Calculated properties

orthorhombic ZrTaNi₆ (space group Pmma) | DFT (r2SCAN) | bulk modulus B: 215 GPa
monoclinic Ca₃Mo₂O₇ (space group Cc) | r²SCAN+U | bulk modulus B: 155 GPa
tetragonal CdNi₂O₄ (space group I4₁/amd) | r²SCAN+U+rVV10 | computed E_g: 0.1 eV
monoclinic Ba₁₂Sr₄PtTi₁₅O₄₈ (space group Cm) | r²SCANh | enthalpy of formation: -3.3 eV/atom
β-ZnP2 (space group P21/c), interstitial Ni | r²SCAN, against HSE06's band edges | donor level below the CBM: 1.41 eV | deepest defect level measured from the nearest band edge: 0.03 eV
orthorhombic DyCoSi (space group Pnma) | DFT (r2SCAN) (remark: 4f moments left out) | net magnetization: 0.0 μB/atom
tetragonal HoNi₄In₆ (space group I4̄2m) | DFT (r2SCAN) | volume per atom: 19 Å^3/atom
tetragonal HfW₂N (space group P4/nmm), (001) slab | the study of adsorption in HSE06 (starting from r²SCAN's structures) | H adsorption energy (HSE06): 0.409 eV
orthorhombic Ag₂MgSiS₄ (space group Pmn2₁), (230) slab | DFT (r2SCAN) (remark: perhaps lowered by a distortion) | surface energy per unit area: 0.3 J m⁻²
orthorhombic InSbSe₃ (space group Pnma), Ti atom occupying a Sb lattice site | the study of a defect in HSE06 (with r²SCAN's lattice and size correction) | HSE06 donor ionization energy: 0.74 eV | depth of the deepest CTL from the closest band edge (HSE06 hybrid functional): 0.74 eV
Ca2MnAlO5 (space group Ima2) | DFT (r2SCAN) | volume per atom: 12 Å^3/atom; vs experiment: volume 11.87 Å³/atom (diffraction)
ThIr3Si2 (space group P6/mmm) | r²SCAN+rVV10 | density: 14.51 g/cm3 | energy relative to competing phases: 53 meV per atom | atomisation energy per atom: 7.45 eV/atom | DOS at E_F: 0.31 per eV per atom
ottemannite Sn₂S₃ | HSE06+D3 | volume per atom: 22 Å^3/atom; vs experiment: volume 23.28 Å³/atom (diffraction)
orthorhombic SmScO₃ (space group Ibca) | hybrid DFT (HSE06) (remark: 4f levels left out) | computed E_g: 5.1 eV; vs experiment: SmScO3 (Pnma): band gap 5.55 eV (film, ellipsometry)
SrAu2SnS4 (space group C2221) | DFT (r2SCAN) | net magnetization: 0.0 μB/atom
tetragonal Sc₂Au₂Sn (space group P4/mbm) | DFT (r2SCAN) | shear modulus G: 45 GPa | modulus of elasticity: 119 GPa
triclinic Ca₇Sn₁₆TaO₃₂ (space group P1) | r²SCANh (remark: the magnetic order is undecided) | maximum local moment m_max: 0.26 μ_B | saturation magnetization: 0.01 T
CdGa10O16 (space group R3m), (11-20) surface | DFT (r2SCAN) | surface energy per unit area: 1.4 J m⁻²
tetragonal Pb₅Bi₃ (space group I4/mcm), (001) slab | r²SCAN+rVV10 | E_vac − E_F: 3.9 eV
monoclinic SrBiO₃, Li interstitial | DFT (r2SCAN) (remark: may include the filling of a band) | Li–host binding energy for a single guest atom: 0.97 eV | voltage for inserting one lithium atom: 0.97 V
orthorhombic CuAlTeSe (space group I2₁2₁2₁), neutral vacant Te site, Te-rich growth conditions | r²SCAN+rVV10 | energy of formation: 2.8 eV
trigonal LaRhTeO₆ (space group P3̄1c) | hybrid DFT (HSE06) | computed E_g: 4.1 eV
monoclinic YAl₃N₄ (space group Cm) | DFT (LDA) | shear modulus G: 60 GPa | modulus of elasticity: 161 GPa
monoclinic AgCd₂GaSe₂S₂ (space group Cm) | r²SCAN+rVV10 | density: 5.26 g/cm3 | energy relative to competing phases: 84 meV per atom | atomisation energy per atom: 3.14 eV/atom
monoclinic BaCaCl₄ (space group P2/c) | r²SCAN+U ΔSCF, scaled to measurement | est. first 4f-to-5d transition energy of Ce(III) in absorption: 3.72 eV
rhombohedral HfSn₂Se₄ (space group R3̄m) | r²SCAN+rVV10 | density: 6.15 g/cm3 | energy relative to competing phases: 70 meV per atom | atomisation energy per atom: 4.36 eV/atom | DOS at E_F: 0.12 per eV per atom
tetragonal ZrNi₂Rh (space group P4/mmm) | DFT (r2SCAN) | maximum local moment m_max: 0.35 μ_B | saturation magnetization: 0.13 T | absolute spin polarisation at the Fermi level: 68 % | energy of the lowest non-ferromagnetic order relative to the ferromagnetic state: 13 meV per magnetic atom
chalcopyrite BeGeP₂ | hybrid DFT (HSE06) | computed smallest direct gap: 1.90 eV
Tl6WO12 (space group R-3) | DFT (r2SCAN) | volume per atom: 14 Å^3/atom
cubic Ti₆GaSb (space group Pm3̄) | DFT (r2SCAN) | net magnetization: 0.0 μB/atom
rhombohedral MoF₃ (space group R3̄c), (112̄6) slab | r²SCAN+rVV10 | surface energy per unit area: 1.1 J m⁻²
Ba2Y2O5 (space group C2/m), Li on Y's site | the study of a defect (r²SCAN, against HSE06's band edges, with one trapped carrier's self-interaction removed) | defect formation enthalpy at mid-gap E_F under the growth conditions most favourable to the defect: 0.55 eV